First-principles data

At the MS2 level, Al8Cu4Lu (I4/mmm) (biaxial ε_∥ = +1%, (001) plane) shows a density of states within about 0.4 eV of the Fermi level of 0.257 states/eV per atom.
Measurements on unstrained ScNbO4 (monoclinic wolframite-type, P2/c) find a band gap of 4.8 eV (powder, UV-vis diffuse reflectance). According to HSE06, scandium niobate (P21) (lattice parameters set to YNbO4 values) has a computed band gap of 4.16 eV.
At the PET-OMat-S (machine-learned potential) level, TeO2Se (P4/mmm) shows a shear modulus (Hill average) of 38.39 GPa, a Young's modulus (Hill average) of 94.12 GPa, an elastic constant C11 of 260.1 GPa, an elastic constant C12 of -7.06 GPa, an elastic constant C13 of -3.84 GPa and an elastic constant C33 of 88.21 GPa.
At the MACE-MPA-0 (machine-learned potential) level, Al2YScO6 (R32) shows a volume of 10.0 Å³/atom.
According to LDA, LiMn (Pm-3m) has a largest spin moment on one atom of 3.555 μB.
According to PBE+U, GdTa3O9 (P21/m) has a lattice constant a of 5.364 Å, a lattice constant b of 7.557 Å, a lattice constant c of 8.311 Å and a β of the conventional cell of 92.50 °.
According to PBE, alpha-vanadium pentoxide (Pmmn) has a mean electron effective mass of 3.07 m_e.
Experimentally, Na (Im-3m) has a C44 of 4.31 GPa (single crystal, 300 K) and a Poisson's ratio of 0.32 (polycrystal). At the PBEsol level, bcc sodium shows an elastic constant C44 of 6.32 GPa and a Poisson's ratio (Hill average) of 0.344.
According to r²SCAN, Al6NiCoRu (Imm2) has a density of states within about 0.2 eV of the Fermi level of 0.531 states/eV per atom.
According to SevenNet-l3i5 (machine-learned potential), CoFeGdGe2 (I-4m2) has a volume of 16.2 Å³/atom.
Experiment gives AgCl (face centered cubic, Fm-3m) a density of 5.56 g/cm³. At the r²SCAN level, silver chloride (P63/mmc) shows a density of 4.709 g/cm³, a mean distance to the nearest neighbour of 2.609 Å, a lattice constant a of 4.518 Å, a lattice constant c of 5.717 Å and a mean distance from the Ag site to its 4 nearest neighbours of 2.671 Å.
According to PBE, Al4Mn (Im-3m) (lattice parameters set to MnGa4 values) has a mean distance to the nearest neighbour of 2.427 Å and a mean distance from the Al site to its 2 nearest neighbours of 2.427 Å.
According to PW91, AgAsO2 (C2) (under uniaxial strain of +0.5% in the [001] direction) has a computed smallest direct gap of 2.387 eV.
According to GFN1-xTB (tight binding), ordered Ga0.75Al0.25As (P3m1) (under uniaxial strain of -1.5% in the [0001] direction) has an energy relative to the unstrained cell of 1.746 meV/atom and a uniaxial stress, positive in tension of -1.612 GPa.
At the GFN1-xTB (tight binding) level, In2PAs (P3m1) (-1.5% uniaxial strain along [0001]) (remark: without LO-TO splitting) shows a highest zone-center phonon frequency of 331 cm-1.
At the PBE+D3(BJ) level, ordered Sn0.5Ge0.5Se2 (P-3m1) (sheared by +4.5% between the [0001] and [1-100] axes) shows a mean distance to the nearest neighbour of 2.653 Å and a longest distance from Se to its first shell of neighbours of 2.715 Å.
According to PET-OMAD-S (machine-learned potential), ordered Sc0.8Al0.2N (R-3m) has an elastic constant C44 of 144.8 GPa, a Poisson's ratio (Hill average) of 0.203, a longitudinal speed of sound in a polycrystal of 9.751 km/s, a transverse speed of sound in a polycrystal of 5.953 km/s and an elastic Debye temperature of 892.2 K.
According to PBE, In3PAsSb (Cm) (+2.4% biaxial strain in the (100) plane) has an energy relative to the unstrained cell of 10.16 meV/atom and a mean in-plane stress, positive in tension of 2.083 GPa.
At the PBE level, dibarium silicide (Fm-3m) shows a longitudinal speed of sound in a polycrystal of 3.055 km/s, a transverse speed of sound in a polycrystal of 1.707 km/s and an elastic Debye temperature of 162.2 K.
According to PBE, ordered PtGe0.5Si0.5 (Pmn21) (+1% biaxial strain in (010), no Poisson relaxation) has a density of states within about 0.2 eV of the Fermi level of 0.256 states/eV per atom, an energy relative to the unstrained cell of 3.146 meV/atom and a mean in-plane stress, positive in tension of 3.226 GPa.
According to SevenNet-0 (machine-learned potential), GeScSbSe2Te2 (I-4m2) (under uniaxial strain of -1.2% in the [001] direction) has a volume of 28.4 Å³/atom.
At the GW (G0W0 from PBE) level, Cd2BeS2Se (P3m1) shows a computed band gap of 1.65 eV.
At the MACE-MPA-0 (machine-learned potential) level, CoPtSi (Pm) shows a shear modulus (Hill average) of 61.29 GPa, a Young's modulus (Hill average) of 167.0 GPa, a Poisson's ratio (Hill average) of 0.362, a longitudinal speed of sound in a polycrystal of 4.857 km/s, a transverse speed of sound in a polycrystal of 2.258 km/s and an elastic Debye temperature of 322.0 K.
At the EAM (force field) level, Co2PtNi5 (P4/mmm) shows a volume of 11.2 Å³/atom.